DFT results

Crystal; Symmetry; System; Method; Volume [Å³/atom]; experiment
ScAuGe; P63mc; -; PET-OMAD-S (machine-learned potential); 18.2; volume = 18.34 Å³/atom (diffraction)
HfRhGe; P-62m; +2.25% biaxial strain in the (0001) plane; r²SCAN; 16.5; -
BiSeS; C2/m, #12; -; vdW-DF-C09; 25.2; -
Sn3AlV12; Pmmm, #47; +0.75% biaxial strain in the (100) plane; GGA-PBE; 15.0; -